First-principles data

orthorhombic iron disilicide (Cmce) by r²SCAN+D3 → theoretical band gap 0.99 eV; vs observed: band gap = 0.87 eV (direct, optical absorption)
monoclinic strontium monoaluminate, based on the r2SCAN crystal structure by QSGW → theoretical band gap 9.01 eV; vs observed: band gap = 6.5 eV
rhombohedral TiF3 (R-3c) by rev-vdW-DF2 → net magnetic moment 0.25 μB/atom
theta-copper dialuminide by r²SCAN0 → volume 14.4 Å³/atom; vs observed: volume = 14.96 Å³/atom (diffraction)
tetragonal barium dioxide (I4/mmm) by r²SCAN0 → theoretical least direct gap 4.74 eV
gamma-caesium lead triiodide, based on the r²SCAN-rVV10 crystal structure by G₀W₀@r²SCAN → theoretical band gap 3.05 eV
perovskite potassium trifluorocobaltate(II) (Pm$\bar{3}$m) by DFT-LDA → isotropic shear modulus 40.0 GPa, isotropic Young's modulus 106 GPa, isotropic Poisson's ratio 0.325, elastic constant C11 178 GPa, elastic constant C12 62.6 GPa, elastic constant C13 62.6 GPa; vs observed: shear modulus = 36.84 GPa (perovskite, 298 K, Hill average of measured single-crystal constants, ultrasonic pulse), Poisson's ratio = 0.294 (cubic perovskite, 298 K, Hill average of measured single-crystal elastic constants, ultrasonic pulse)
half-Heusler BiPdGd by r²SCAN+D4 → spin moment of Gd 7.07 μB
tetragonal pentatantalum trisilicide by GGA-PBEsol → formation energy -0.67 eV/atom; vs observed: formation enthalpy = -76 kcal/mol, or -0.412 eV/atom (298 K)
cubic rubidium calcium trifluoride by AM05 → volume 17.9 Å³/atom; vs observed: volume = 17.56 Å³/atom (diffraction)
c-trizirconium tetranitride (I$\bar{4}$3d) by B3LYP → theoretical least direct gap 2.16 eV; vs observed: band gap = 1.6 eV (cubic (c-Zr3N4))
stannite copper cadmium tin selenide (I$\bar{4}$2m) by B3LYP → theoretical least direct gap 0.79 eV; vs observed: band gap = 0.96 eV (tetragonal)
BiCuOSe (P4/nmm) by r²SCAN0 → isotropic shear modulus 38.7 GPa, isotropic Young's modulus 102 GPa, isotropic Poisson's ratio 0.317, elastic constant C11 168 GPa, elastic constant C12 70.8 GPa, elastic constant C13 63.5 GPa; vs observed: Young's modulus = 76.5 GPa (298 K), Poisson's ratio = 0.25
CuSe3Br (Pmna) by HSE06+D3 → lattice constant a 14.199 Å, lattice constant b 4.310 Å, lattice constant c 7.624 Å; vs observed: a = 14.363, b = 4.488, c = 7.696 Å (diffraction, on the paper's own axes)
spodumene (AlLiSi$_2$O$_6$) by vdW-DF2 → elastic constant C33 250 GPa, elastic constant C44 95.7 GPa, elastic constant C66 56.1 GPa
scheelite-type potassium metaperiodate by r²SCAN+rVV10, corrected for spin-orbit coupling → theoretical least direct gap 3.09 eV
rutile ruthenia by AM05 (remark: the same as without the splitting, since it is a metal in AM05) → highest phonon at Γ with LO-TO splitting 709 cm⁻¹
tetragonal pentavanadium trisilicide by rVV10 → spin moment of V 0.00 μB
Ti2AlN (P63/mmc) by r2SCAN meta-GGA → cohesive energy 5.72 eV per atom
chalcopyrite AgGaS2 (I-42d) by AM05 → elastic constant C33 83.3 GPa, elastic constant C44 29.3 GPa, elastic constant C66 36.4 GPa; vs observed: C33 = 75.8 GPa (tetragonal, single crystal, 298 K), C44 = 24.9 GPa (average of published measurements), C66 = 30.8 GPa (tetragonal, single crystal, 298 K)
hexagonal yttrium monoaluminate, based on the r2SCAN crystal structure by CAM-B3LYP → theoretical least direct gap 9.02 eV
hcp Sc (P63/mmc) by vdW-DF-cx → net magnetic moment 0.00 μB/atom
monoclinic Bi$_4$O$_9$B$_2$ (P2$_1$/c), using r2SCAN+D4 cell and atomic positions by r2SCAN meta-GGA (remark: of the electrons alone, at long wavelengths) → refractive index 2.24, birefringence 0.0407
trigonal Rb$_3$Sb$_2$Br$_9$ (P$\bar{3}$m1), based on the r²SCAN-rVV10 crystal structure by GLLB-SC → theoretical least direct gap 2.85 eV; vs observed: optical gap = 2.48 eV (at an unstated temperature)
monoclinic EuKGeS$_4$ (P2$_1$) by rVV10 → net magnetic moment 0.86 μB/atom
thenardite-type cadmium orthosilicate by vdW-DF2 → elastic constant C33 231 GPa, elastic constant C44 20.8 GPa, elastic constant C66 36.3 GPa
hexagonal Fe$_2$BP$_3$O$_{12}$ (P6$_3$/m) by revPBE+D3 (remark: D3 may have made this false) → volume 11.7 Å³/atom; vs observed: volume = 11.49 Å³/atom (293 K, diffraction)
hexagonal close-packed elemental thallium by revTPSS → bulk modulus 37 GPa; vs observed: bulk modulus = 37.53 GPa (isothermal)
triclinic InHg$_7$S$_6$Cl$_5$ (P$\bar{1}$) by optB86b-vdW → lattice constant a 7.469 Å, lattice constant b 10.463 Å, lattice constant c 13.817 Å, cell angle α 109.02 degrees, cell angle β 105.38 degrees, cell angle γ 93.32 degrees
AlB2-type manganese diboride by optB86b-vdW → spin moment of Mn 2.20 μB; vs observed: ordered moment = 2.6 μB (for Mn, by neutron diffraction)
calcite-type GaBO3 (R-3c) by GGA-PBE → formation energy -2.09 eV/atom
rock-salt calcium monoselenide (Fm$\bar{3}$m), based on the r²SCAN-rVV10 crystal structure by evGW0 → theoretical band gap 4.27 eV; vs observed: band gap = 3.85 eV (NaCl type, single crystal, 2 K, indirect, X conduction band to Γ valence band)